Formula & Symmetry & System & Theory & Result & experiment \\
\hline
tetragonal Sr$_5$Ba & P4/mmm & in the unit cell of Sr$_5$Ca & GGA-PBEsol & density of states within about 0.2 eV of the Fermi level 1.094 states/eV per atom; shear modulus (Hill average) 7.76 GPa; Young's modulus (Hill average) 19.77 GPa; elastic constant C11 17.61 GPa; elastic constant C12 13.16 GPa; elastic constant C13 12.68 GPa & - \\
rhombohedral TiTa$_5$Ge$_3$ & R3 & (0001)-plane biaxial strain: -0.8% & GGA-PBEsol & density of states within about 0.2 eV of the Fermi level 0.501 states/eV per atom; energy relative to the unstrained cell 0.992 meV/atom; mean in-plane stress, positive in tension -0.994 GPa & - \\
orthorhombic MgLa$_2$Co$_2$ & Cmmm & uniaxial [001] strain of -1.2% & GGA-PBEsol & density of states within about 0.2 eV of the Fermi level 1.220 states/eV per atom; spin polarisation near the Fermi level -32.01 %; largest spin moment on one atom 0.811 μB; energy relative to the unstrained cell 0.666 meV/atom; uniaxial stress, positive in tension -0.475 GPa & - \\
monoclinic Co$_2$Pt$_2$Cu$_3$ & C2/m & +1.5% (001) biaxial strain, out-of-plane dimension fixed & GGA-PBEsol & density of states within about 0.2 eV of the Fermi level 1.014 states/eV per atom; spin polarisation near the Fermi level -61.72 %; largest spin moment on one atom 1.739 μB; mean in-plane stress, positive in tension 6.582 GPa & - \\
monoclinic In$_3$PSb$_2$ & Cm & in the unit cell of In$_3$AsSb$_2$ & HSE06 & density of states within about 0.2 eV of the Fermi level 0.352 states/eV per atom & - \\
tetragonal MgTaRu$_2$ & P4/mmm & - & HSE06 & density of states within about 0.2 eV of the Fermi level 0.377 states/eV per atom; mean Fermi velocity 6.443 10⁵ m/s; shear modulus (Hill average) 98.58 GPa; Young's modulus (Hill average) 251.2 GPa; elastic constant C11 399.4 GPa; elastic constant C12 130.8 GPa & - \\
rhombohedral Si$_4$CSn$_3$ & R3m & pressurized to 2 GPa & r²SCAN & density of states within about 0.2 eV of the Fermi level 0.145 states/eV per atom & - \\
hexagonal Ni$_3$Sn & P6$_3$/mmc & +2% uniaxial deformation along [0001], cell otherwise fixed & GGA-PBEsol & density of states within about 0.2 eV of the Fermi level 0.626 states/eV per atom; energy relative to the unstrained cell 4.800 meV/atom; uniaxial stress, positive in tension 6.170 GPa & - \\
CaRuSi3 & Cmmm & - & GGA-PBEsol & density of states within about 0.2 eV of the Fermi level 0.468 states/eV per atom; shear modulus (Hill average) 51.30 GPa; Young's modulus (Hill average) 132.6 GPa; Poisson's ratio (Hill average) 0.293; longitudinal speed of sound in a polycrystal 6.456 km/s; transverse speed of sound in a polycrystal 3.494 km/s & - \\
tetragonal TiRh$_4$Zn$_2$Ge & P4/mmm & (001)-plane biaxial strain: -2% & r²SCAN & density of states within about 0.2 eV of the Fermi level 0.228 states/eV per atom; mean in-plane stress, positive in tension -3.197 GPa & - \\
trigonal In$_2$CoAu$_3$Sn$_3$ & P3m1 & in the unit cell of In$_2$AgAu$_3$Sn$_3$ & GGA-PBEsol & density of states within about 0.2 eV of the Fermi level 0.805 states/eV per atom; largest spin moment on one atom 1.736 μB & - \\
orthorhombic Cs$_2$ZnCl$_3$F$_2$ & Amm2 & - & revTPSS & density of states within about 0.2 eV of the Fermi level 1.097 states/eV per atom & - \\
TiSnTeS$_3$ & - & two-dimensional structure & rev-vdW-DF2 & density of states within about 0.2 eV of the Fermi level 0.209 states/eV per atom & - \\
cubic Fe$_3$Ge & Pm$\bar{3}$m & parallel spin configuration & SCAN+rVV10 & density of states within about 0.2 eV of the Fermi level 0.432 states/eV per atom; mean Fermi velocity 4.870 10⁵ m/s; spin polarisation near the Fermi level 16.28 %; largest spin moment on one atom 2.621 μB & Fe3Ge (Pm-3m): ordered moment 2.2 μB (for Fe, by magnetisation measurements) \\
Cu3Au-type Pt$_3$In & - & uniaxial [110] strain of -1.6% & OFR2 & density of states within about 0.2 eV of the Fermi level 0.734 states/eV per atom; mean Fermi velocity 4.047 10⁵ m/s; energy relative to the unstrained cell 2.864 meV/atom; uniaxial stress, positive in tension -3.808 GPa & - \\
CoCuAuNi2 & P4mm & +1.6% biaxial strain in the (001) plane, other dimensions held & r²SCAN & density of states within about 0.2 eV of the Fermi level 0.910 states/eV per atom; spin polarisation near the Fermi level -65.68 %; largest spin moment on one atom 2.096 μB; energy relative to the unstrained cell 7.506 meV/atom; mean in-plane stress, positive in tension 5.713 GPa & - \\